Within r2SCAN+rVV10, monoclinic Tl₂Al₄Te₉ (C2/m) is found to have an E_form of -0.5 eV atom⁻¹.
orthorhombic Co₄NiRh (Amm2) was studied in r²SCAN, where its E_form equals 0.0 eV atom⁻¹.
Within r²SCAN, tetragonal Zr₅Ir₈Pt₂Cu₅ (P4/m) is found to have a volume per atom of 15 A^3/atom.
orthorhombic Mg₂NbNi₃Sb₃ (Imm2) was studied in r²SCAN, where its volume per atom equals 18 A^3/atom.
NaIrAl2 (Fm-3m) was studied in r²SCAN, where its calculated E_gap equals 0.0 eV.
tetragonal ScFeC₂ (P4/nmm) was studied in r²SCAN, where its calculated density equals 5.00 g/cm3, its formation energy ΔEcp relative to the most competing phases equals 37 meV per atom, its crystal binding energy relative to isolated atoms equals 6.27 eV atom⁻¹ and its DOS at EF equals 0.27 per eV per atom.
Within r²SCAN, orthorhombic Lu₆Co₂Ga (Immm) is found to have a calculated E_gap of 0.0 eV.
Within r²SCAN, orthorhombic NaSr₂Pd₃Zn₂ (Cmcm) is found to have a volume per atom of 22 A^3/atom.
tetragonal TaRuPt (I4mm) was studied in r²SCAN, where its E_form equals -0.4 eV atom⁻¹.
Within r²SCAN, trigonal Be₂UN₂ (P3̄m1) (remark: the magnetic order is undecided) is found to have a maximum atomic magnetic moment μ_max of 1.58 Bohr magnetons, a spontaneous magnetization of 0.48 T, a Fermi-level spin polarization magnitude of 20 % and a lowest energy among non-FM spin configurations, referenced to FM of 1 meV per magnetic atom.
Within r2SCAN+rVV10, hexagonal RbVBr₃ (P6₃/mmc) is found to have a calculated density of 4.28 g/cm3, a formation energy ΔEcp relative to the most competing phases of -37 meV per atom and a crystal binding energy relative to isolated atoms of 3.65 eV atom⁻¹.
monoclinic NaPdSn₂F₁₁ (C2/m) was studied in r²SCAN, where its E_form equals -2.5 eV atom⁻¹.
rhombohedral V₈O₇F₂ (R3̄m) was studied in r2SCAN+U+rVV10, where its maximum atomic magnetic moment μ_max equals 2.19 Bohr magnetons and its spontaneous magnetization equals 0.00 T.
LiCoF4 (P21/c) (element: Li) was studied in r2SCAN+U, where its average binding energy of the Li atoms equals 6.66 eV atom⁻¹, its mean deinsertion voltage from the starting composition to the Li-free host equals 6.66 V, its volume expansion on Li insertion, relative to the empty host equals 4.4 % and its ΔE vs. competing phases (all Li extracted) equals 14 meV per atom.
Within r2SCAN+rVV10, LiMn2Br6 (P1) is found to have a volume per atom of 25 A^3/atom.
MgBe2Al(PO4)3 (C2) was studied in HSE, where its calculated minimum vertical gap between the valence and conduction bands equals 7.39 eV and its calculated density equals 2.59 g/cm3.
Within r²SCAN, KIOF4 (P21/m) is found to have an E_form of -1.9 eV atom⁻¹.
Within r²SCAN, BaCaZr2O6 (R32) is found to have an E_form of -3.5 eV atom⁻¹.
Within r2SCAN+rVV10, Pd2CuZn (I4/mmm) is found to have a calculated E_gap of 0.0 eV.
Within GGA-PBE, cubic ThOSe (P2₁3) is found to have a volume per atom of 22 A^3/atom. In the lab, ThOSe (P4/nmm) shows a volume of 19.10 Å³/atom (diffraction).
Within r²SCAN, orthorhombic YMnGa (Imma) is found to have a volume per atom of 20 A^3/atom.
tetragonal Ba₃CdON₂ (P4/mmm) was studied in r2SCANh, where its volume per atom equals 23 A^3/atom.
rhombohedral NaAg₃S₂ (R3̄m) was studied in r²SCAN, where its magnetic moment per atom equals 0.0 μB per atom.
tetragonal MgZrNi (P4/mbm) was studied in r²SCAN, where its calculated density equals 5.50 g/cm3, its crystal binding energy relative to isolated atoms equals 4.25 eV atom⁻¹ and its DOS at EF equals 0.532 per eV per atom.